{"formula": "4H-cadmium iodide", "xc": "HSE06+D3", "magnetic moment [μB/atom]": 0.0}
{"formula": "Mn4Cs3F12", "sg": "P4/mmm", "xc": "r²SCAN", "density [g/cm³]": 4.68, "energy above competing phases [meV/atom]": 59, "cohesive energy [eV/atom]": 4.27, "states at Fermi level [per eV per atom]": 0.10}
{"formula": "PbCsAs", "sg": "P63mc", "xc": "a fit to the RPA's screening (on r²SCAN's bands)", "inverse range of the screening [Å⁻¹]": 1.10}
{"formula": "LiSrNiF6", "sg": "C2/c", "xc": "r²SCAN", "volume [Å³/atom]": 13}
{"formula": "PrRh2B2C", "sg": "I4/mmm", "xc": "r²SCAN+rVV10", "density [g/cm³]": 8.29, "energy above competing phases [meV/atom]": -23, "states at Fermi level [per eV per atom]": 0.31}
{"formula": "BiMgCs4P", "sg": "R3m", "xc": "GGA-PBE", "formation energy [eV/atom]": -0.3}
{"formula": "Al4LaKSi4", "sg": "P-3m1", "case": "no spin", "xc": "r²SCAN", "formation energy [eV/atom]": -0.3}
{"formula": "Cu3BrCl2", "sg": "Imm2", "case": "no spin", "xc": "r²SCAN+rVV10", "density [g/cm³]": 4.75, "cohesive energy [eV/atom]": 3.24}
{"formula": "RuLi3O4", "sg": "P2/c", "xc": "HSE06", "calculated least direct gap [eV]": 2.84}
{"formula": "BiRhDy", "sg": "Pnma", "xc": "r²SCAN", "formation energy [eV/atom]": -0.8}
{"formula": "RuCrSr2O6", "sg": "Cmc21", "case": "transition: Curie", "xc": "r²SCAN linear response", "Curie-Weiss temperature by linear response [K]": -1065, "magnon bandwidth by linear response [meV]": 233}
{"formula": "FeYC", "sg": "P42/mmc", "xc": "r²SCAN", "density [g/cm³]": 5.44, "energy above competing phases [meV/atom]": 25, "cohesive energy [eV/atom]": 5.75, "states at Fermi level [per eV per atom]": 0.42}
{"formula": "AgTm2Ge3", "sg": "P6/mmm", "xc": "r²SCAN", "volume [Å³/atom]": 20}
{"formula": "Al2BaLiSi2", "sg": "P-3m1", "xc": "r²SCAN", "magnetic moment [μB/atom]": 0.0}
{"formula": "Sn9Au6Mg5", "sg": "R3m", "xc": "r²SCAN", "volume [Å³/atom]": 24}
{"formula": "Th2N2S", "sg": "P-3m1", "xc": "an optimally tuned hybrid (PBE-based)", "tuned share of exact exchange at short range [%]": 13.8, "spread of the Wannier function that it's tuned on [Å²]": 2.54}
{"formula": "Bi2C43O9", "sg": "R3", "xc": "r²SCAN+rVV10", "formation energy [eV/atom]": -0.4}
{"formula": "InScRb2Cl6", "sg": "Fm-3m", "xc": "r²SCAN+rVV10", "density [g/cm³]": 2.84, "energy above competing phases [meV/atom]": 72, "cohesive energy [eV/atom]": 3.76}
{"formula": "Sr2NO6H3", "sg": "P-62m", "xc": "HSE06", "formation energy [eV/atom]": -1.6}
{"formula": "YH2BO4", "sg": "Fdd2", "xc": "HSE06", "calculated least direct gap [eV]": 6.79, "density [g/cm³]": 4.13, "energy above competing phases [meV/atom]": 55}
{"formula": "MnH3BO4", "sg": "P21", "xc": "GGA-PBE", "formation energy [eV/atom]": -1.5}
{"formula": "Rb3IrO2", "sg": "P42/mnm", "xc": "r²SCAN", "remark": "the magnetic order is undecided", "largest atomic moment [μB]": 0.86, "magnetisation [T]": 0.15, "lead of parallel spins over the best other order [meV per magnetic atom]": 0.0}
{"formula": "AlKSe2", "sg": "C2/c", "xc": "HSEsol", "formation energy [eV/atom]": -1.3}
{"formula": "lithium magnesium borate", "sg": "P-6", "xc": "r²SCAN", "volume [Å³/atom]": 9}
{"formula": "Ca2BrCl3", "sg": "Pn-3m", "xc": "DD-r²SCANH with spin-orbit coupling", "excess of the least direct gap over the band gap by DD-r2SCANH [eV]": 0.00}
{"formula": "PdTl2Se2", "sg": "Pbam", "xc": "HSE06", "calculated least direct gap [eV]": 0.85}
{"formula": "AuLi3O", "sg": "Pm-3m", "xc": "r²SCANh", "volume [Å³/atom]": 12}
{"formula": "ReCuBa2O6", "sg": "R3m", "xc": "r²SCAN", "density [g/cm³]": 7.51, "energy above competing phases [meV/atom]": -9, "cohesive energy [eV/atom]": 5.51}
{"formula": "chalcopyrite FeAgSe2", "xc": "r²SCAN linear response, Monte Carlo", "Néel temperature by linear response [K]": 728}
{"formula": "NbTe2", "sg": "P-3m1", "xc": "r²SCAN+D4", "volume [Å³/atom]": 28, "measured": "NbTe2 (C2/m): volume = 26.20 Å³/atom (diffraction)"}
{"formula": "IrCoTi2P2", "sg": "Pmc21", "xc": "r²SCAN", "density [g/cm³]": 8.74, "cohesive energy [eV/atom]": 5.80, "states at Fermi level [per eV per atom]": 0.14}
{"formula": "Lu2CsF7", "sg": "Cmmm", "xc": "r²SCAN", "density [g/cm³]": 6.07, "energy above competing phases [meV/atom]": -2, "cohesive energy [eV/atom]": 5.69}